Simulation summary

SrMg₄ in Fm-3m, without spin polarization by r2SCAN -> volume per atom 28.2 Å^3/atom; vs lab value: SrMg4 (P63/mmc): volume = 30.15 Å³/atom (diffraction)
ordered In₀.₅Ga₁.₅S₃ in P-31m by r²SCAN+rVV10 -> volume per atom 19.7 Å^3/atom
ordered SrSn₀.₅Ge₀.₅ in Amm2 by r²SCAN+rVV10 -> volume per atom 31.4 Å^3/atom
NaMn₂Ge₂ in I4/mmm by r2SCAN -> volume per atom 18.8 Å^3/atom